| Formula | Symmetry | Case | experimental value | Theory | Remark | Result |
|---|---|---|---|---|---|---|
| tetragonal AlB4N5 | I-4 | - | - | r2SCAN meta-GGA | - | bulk modulus 338 GPa |
| trigonal LiAgVF6 | P312 | - | - | CHGNet 0.3.0 (machine-learned potential) | without LO-TO splitting | top optical phonon 491 cm⁻¹ |
| rhombohedral Co3Sn2S2 | R-3m | -1% biaxial strain in the (10-10) plane | unstrained Co3Sn2S2 (rhombohedral shandite, R-3m): ordered moment = 0.3 μB (for Co, earlier transport measurements as cited) | vdW-DF2 | - | density of states within about 0.2 eV of the Fermi level 0.444 states/eV per atom; spin polarisation near the Fermi level 50.75 %; largest spin moment on one atom 0.354 μB |
| cubic CrAu3 | Pm-3m | -2% biaxial strain in the (001) plane | - | PET-OMat-S (machine-learned potential) | - | energy relative to the unstrained cell 3.549 meV/atom; mean in-plane stress, positive in tension -1.873 GPa |
| triclinic CuAs2O6 | P-1 | -0.8% uniaxial strain along [010] | - | HSE06+D3 | - | calculated band gap 3.93 eV |
| tetragonal Ta3Mn2Ag | P4/mmm | on the lattice of Hf3Mn2Ag | - | GGA-PBEsol | - | mean distance to the nearest neighbour 2.732 Å; mean distance from the Ta site to its first shell of neighbours 2.793 Å |
| orthorhombic nickel metavanadate (NiV2O6) | Cmmm | - | - | SevenNet-0 (machine-learned potential) | - | lowest optical phonon at the zone centre (negative if imaginary) -198.6 cm⁻¹ |
| tetragonal Ag2Bi2ZrO4Se2 | I4/mmm | - | - | r2SCAN+D3(BJ) | - | density 8.729 g/cm³; mean distance to the nearest neighbour 2.446 Å; lattice constant a 3.818 Å; lattice constant c 24.72 Å; mean distance from the Ag site to its 8 nearest neighbours 2.730 Å |